Simulation summary

Within PBE, fcc platinum is found to have an elastic tensor component C<sub>44</sub> of 64.29 GPa, a Poisson's ratio (Voigt–Reuss–Hill average) of 0.398, a polycrystalline longitudinal elastic wave velocity v<sub>l</sub> of 3.965 km/s, an isotropic aggregate V<sub>S</sub> of 1.632 km/s and a Debye temperature from elastic constants of 220.2 K. Experiment gives it a C44 of 73.4 GPa (single crystal, 300 K, inelastic X-ray scattering), a Poisson's ratio of 0.39 (fcc, 293 K), a longitudinal speed of sound of 4.131 km/s (298 K, quasi-isotropic), a transverse speed of sound of 1700 m/s (298 K, approximate typical value) and a Debye temperature of 240 K (fcc).